1. GeGa2Te4 in I-4: optB88-vdW (remark: doubtful: it includes the strain energy of another functional's geometry) formation enthalpy -0.16 eV atom⁻¹
2. orthorhombic TiPdSi in Pnma, In at the Si position (In_Si), 1 out of 8: HSE computed energy gap between occupied and unoccupied states 0.000 eV
3. rhombohedral CaPS3 in R-3, nanosheet, layer count 3: r2SCAN+D4 CBM effective mass 0.63 m0
4. Ti2GaC MAX phase in P63/mmc, Sc at the Ti position (Sc_Ti), 1 out of 16: LDA electronic density of states near the Fermi level (within about 0.4 eV) 0.427 states/eV per atom
5. tetragonal Zr4Al(110) in I4/m, 5.0 Å thick layer: r2SCAN+SOC electronic density of states near the Fermi level (within about 0.2 eV) 1.322 states/eV per atom
6. hexagonal YAgAl in P-62m: GGA-PBEsol volume per atom 20.6 Å3/atom
7. delafossite PdCoO2 in R-3m, Hf at the Pd position (Hf_Pd), 1 out of 7: HSE substitutional energy -3.50 eV
8. hexagonal VCo3 in P63/mmc: GGA-PBEsol unit-cell edge length a 4.909 Å, unit-cell parameter c 11.97 Å, ρ 9.083 g/cm^3, mean nearest-neighbor separation 2.419 Å, smallest interatomic separation 2.387 Å; vs expt.: a = 5.032, c = 12.27 Å (diffraction)
9. monoclinic Ca2Nb3O8 in C2/m, Sb at the Nb position (Sb_Nb) (site 2 of 2), 1 out of 6: HSE (remark: doubtful: it includes the strain energy of another functional's geometry) substitutional energy 4.18 eV
10. rhombohedral Hf3RhS6(11-20) in R-3, 12.1 Å thick layer: HSE03 (remark: doubtful: it includes the strain energy of another functional's geometry) surface energy γ 0.55 J m⁻²
11. beta-Y2Si2O7 in C2/m, Zn substituting for Si, 1 in 6: MACE-MPA-0 (machine-learned potential) substitutional energy 8.40 eV
12. orthorhombic LuNi(010) in Pnma, 4.0 Å thick layer: HSE (remark: doubtful: it includes the strain energy of another functional's geometry) surface energy γ 1.34 J m⁻²
13. cubic YPo(10-10) in Fm-3m, 5.1 Å thick layer: GGA-PBEsol surface energy γ 0.43 J m⁻²
14. Ca2Ag3In2 in C2/m: GGA-PBEsol volume per atom 23.2 Å3/atom
15. triclinic HfTiS3Se in P1: r2SCAN+D3(BJ) volume per atom 21.3 Å3/atom
16. monoclinic AgNCO in P21/m, neutral vacant O site (Va_O), supercell size: 32 atoms: vdW-DF-cx computed width of the largest electronic gap close to EF 2.246 eV, computed energy gap between occupied and unoccupied states 2.246 eV
17. Ruddlesden–Popper Ba3Zr2O7: GGA-PBEsol CBM effective mass 0.51 m0
18. Hf3RhAu2Al3 in P-62m: PET-MAD-S 1.6 (machine-learned potential) (remark: without LO-TO splitting) highest Γ-point phonon frequency 365 1/cm
19. tetragonal TlCuSe in P4/nmm: HSE12s computed energy band gap 0.42 eV; vs expt.: TlCuSe (P4/nmm): band gap = 0.56 eV (polycrystal, doped, Arrhenius fit of Hall carrier density)
20. K3LaBr6 in R-3, (11-20) surface, 16.5 Å film: SOGGA (remark: doubtful: it includes the strain energy of another functional's geometry) surface energy γ 0.20 J m⁻²
21. In2Al3Sb5 in Imm2, (010) surface, 11.1 Å film: r²SCAN ionisation energy 4.93 eV
22. hexagonal PuCl3 in P63/m: mTASK (remark: doubtful) electronic density of states near the Fermi level (within about 0.4 eV) 0.851 states/eV per atom, spin polarization near the Fermi level 100 %
23. monoclinic Y3Ag4InS8 in C2/m, Co at the Ag position (Co_Ag) (site 1 of 3), 1 out of 8: GGA-PBEsol unit-cell edge length a 13.81 Å, lattice constant b 7.976 Å, unit-cell parameter c 8.699 Å, ⟨dNN⟩ (dopant site, 2-fold coordination) 2.154 Å, ΔV_atom/V_atom -0.624 %
24. tetragonal LiNi2P2 in I4/mmm, neutral vacant Ni site (Va_Ni), supercell size: 25 atoms: r²SCAN electronic density of states near the Fermi level (within about 0.4 eV) 0.497 states/eV per atom